DFT results

1. Ba2ZnAl [Imm2, #44], (100) in-plane biaxial strain of -2.25%: r2SCAN lattice parameter along the a axis 4.127 angstrom, cell parameter along the b axis 5.651 angstrom, c-axis lattice parameter 10.87 angstrom, mass density 4.810 g cm⁻³, mean nearest-neighbour distance 3.005 angstrom
2. Hf4VSSe9 [P3m1, #156], using the Hf4ZrSSe9 cell parameters: sX-LDA maximum local spin moment 2.217 μ_B
3. Ni2Ge [P-62m, #189], (0001) in-plane biaxial strain of +1%: PET-OMat-S (machine-learned potential) V/N 12.0 Å^3/atom
4. CaAuGa6 [P4/mmm, #123], at 10 GPa: r2SCAN V/N 17.4 Å^3/atom
5. HfV2In [P4/mmm, #123]: PBEsol (remark: not the ground state; doubtful) enthalpy of formation 0.13 eV atom⁻¹
6. Zr4PSe5 [C2/m, #12], +2.4% equibiaxial strain in (001), other strain components zero: r2SCAN mean nearest-neighbour distance 2.670 angstrom, shortest Se–neighbor distance in the first coordination shell 2.686 angstrom, d_max from Se to its first coordination shell 2.870 angstrom
7. Al2TiO5 [Pnnm, #58], at 5 GPa: MS2 electron effective mass 2.08 m_0
8. SnTe2 [P21/c, #14]: HSE06+D3 lattice parameter along the a axis 7.513 angstrom, cell parameter along the b axis 8.835 angstrom, c-axis lattice parameter 7.332 angstrom, mass density 5.373 g cm⁻³, mean nearest-neighbour distance 2.761 angstrom, angle β between the conventional lattice vectors a and c 108.2 °
9. LuAlB2O6 [R-3]: r2SCAN 50th-percentile optical transition energy 12.38 eV
10. TaNb2MoW12 [Fmmm, #69], at 16 GPa: optB86b-vdW density of electronic states g(E) within roughly 0.4 eV on either side of the Fermi level 0.425 states/eV per atom
11. Cr2MoVN4 [P-6m2, #187], (0001) in-plane biaxial strain of -1.5%: MACE-MPA-0 (machine-learned potential) elastic strain energy 6.613 meV/atom, average in-plane stress (tensile positive) -8.111 GPa
12. Fe3Co4Pd3 [P3m1]: r2SCAN lattice parameter along the a axis 2.634 angstrom, c-axis lattice parameter 21.03 angstrom, mass density 9.492 g cm⁻³, mean nearest-neighbour distance 2.541 angstrom
13. C7H7BrN2O [P-1]: HSE06+D3(BJ) calculated direct band gap 3.523 eV
14. HfIr6Ge6 [P6/mmm, #191]: r2SCAN mass density 14.34 g cm⁻³, mean nearest-neighbour distance 2.532 angstrom, lattice parameter along the a axis 5.494 angstrom, c-axis lattice parameter 7.828 angstrom, mean bond length between the Ir site and its 10 nearest neighbours 2.673 angstrom
15. C7H5As [Pc, #7]: evGW0@r2SCAN calculated electronic band gap 4.76 eV
16. SiH4 [C2/c, #15]: HSE06+D3 (remark: doubtful: two programs disagree under rev-vdW-DF2) lattice parameter along the a axis 8.505 angstrom, cell parameter along the b axis 4.420 angstrom, c-axis lattice parameter 8.215 angstrom, mass density 0.787 g cm⁻³
17. MoPt3Si2 [P4/mmm, #123]: HSE12 density of electronic states g(E) within roughly 0.2 eV on either side of the Fermi level 0.419 states/eV per atom
18. W2Co3Ni3 [R32], +1.5% biaxial strain in the (0001) plane: PBEsol density of electronic states g(E) within roughly 0.2 eV on either side of the Fermi level 0.794 states/eV per atom, elastic strain energy 7.020 meV/atom, average in-plane stress (tensile positive) 6.433 GPa
19. simple cubic Si: PET-OMAD-S (machine-learned potential) V/N 15.8 Å^3/atom [experimental value: Si (Fd-3m): volume 20.02 Å³/atom (298 K, diffraction)]
20. HfTi7N8O4 [Imm2, #44]: PBEsol bulk modulus 175 GPa
21. InGa4P3Sb2 [Imm2]: MACE-MPA-0 (machine-learned potential) bulk modulus 61 GPa
22. Sn4Ta4TeSe3 [I4mm, #107], (001) in-plane biaxial strain of -2%: r2SCAN+D3(BJ) lattice parameter along the a axis 5.238 angstrom, c-axis lattice parameter 19.51 angstrom, mass density 9.697 g cm⁻³, mean nearest-neighbour distance 2.794 angstrom, shortest Ta–neighbor distance in the first coordination shell 2.728 angstrom, d_max from Ta to its first coordination shell 3.149 angstrom
23. C2F3N [P21/c, #14], at 1.5 GPa: rVV10 (remark: doubtful: the cell isn't fully relaxed) calculated direct band gap 6.560 eV
24. Mg2RuIn [P63/mmc, #194]: LAK density of electronic states g(E) within roughly 0.2 eV on either side of the Fermi level 0.490 states/eV per atom